Nb2HfS2 [I4mm] by MS2 → volume 17.9 A^3/atom
Al4Ca3Sr3Te2O18 [P321] by DFT-r2SCAN → volume 11.1 A^3/atom
NiBaC [P21/m] by DFT-r2SCAN → volume 21.0 A^3/atom
TiBa2O4 [I4/mmm] by DFT-r2SCAN → volume 15.3 A^3/atom; vs experiment: TiBa2O4 (P21/c): volume 17.61 Å³/atom (diffraction)
IrMg3O6 [P21/c] by DFT-r2SCAN → volume 10.1 A^3/atom
Na2Be2Ni7ScAl12O36 [P1] by DFT-r2SCAN → volume 9.1 A^3/atom
Nb2La2O7 [Fd-3m] by DFT-r2SCAN → volume 13.8 A^3/atom
Fe2GeO4 [Fd-3m] by r²SCAN+U → volume 10.7 A^3/atom; vs experiment: volume 10.63 Å³/atom (diffraction)
SrSc2SiO6 [P-1] by DFT-r2SCAN → volume 13.2 A^3/atom
Y5C [R-3m] by DFT-r2SCAN → volume 28.4 A^3/atom
GaF [P4/nmm] by r²SCAN+U → volume 16.1 A^3/atom
Ge3WN4 [P63] by DFT-r2SCAN → volume 19.3 A^3/atom
TiAl2MgO6 [P-3m1] by DFT-r2SCAN → volume 11.1 A^3/atom
VOF [P21/c] by r²SCAN+U → volume 10.2 A^3/atom
Be8Ni14Mn3Si3 [P4/nmm] by DFT-r2SCAN → volume 9.9 A^3/atom
SrGe2O4 [P21/c] by DFT-r2SCAN → volume 16.1 A^3/atom